Simulation summary

Ag4 Mg2 Sr1 (space group I4/mmm), +3% uniaxial strain along [110], other dimensions held | HSE06 | computed energy band gap: 0.0 eV
ordered GeS1.5Se0.5 (space group Pm), on the lattice of Hf2S3Se | LDA | computed energy band gap: 0.2 eV
Al2 In5 Sb7 (space group I-4m2) | HSE06 | computed energy band gap: 0.7 eV
C38-type manganese aluminum germanide | optB88-vdW | computed energy band gap: 0.0 eV [observed: band gap = 0 eV (metallic, no gap)]
TiMnTe4 (space group C2/m), +1.6% biaxial strain in the (100) plane | MS0 | computed energy band gap: 0.0 eV
B2 IrAl (space group Pm-3m), at 16 GPa | WC | computed energy band gap: 0.0 eV
wurtz-kesterite Ag2ZnSiS4, at 3 GPa | HSE06 | computed energy band gap: 3.1 eV [observed: Ag2ZnSiS4 (monoclinic, Pc) at ambient pressure: band gap = 3.28 eV (direct)]
monoclinic benzene (C6H6) (space group P21/c), +3% biaxial strain in the (001) plane | rVV10 | computed energy band gap: 4.0 eV
Al1 As2 Ga3 P2 (space group Cm) | r2SCAN | computed energy band gap: 1.7 eV
Cd2 Pb1 Sn2 Te5 (space group I4mm), on the lattice of PbSn2Zn2Te5 | HSE06 | computed energy band gap: 0.0 eV
Ge1 Mn1 Te3 (space group R-3), no spin | rev-vdW-DF2 | computed energy band gap: 0.0 eV
Cd1 Cr1 I6 Tl1 (space group P312) | HSE06 | computed energy band gap: 1.6 eV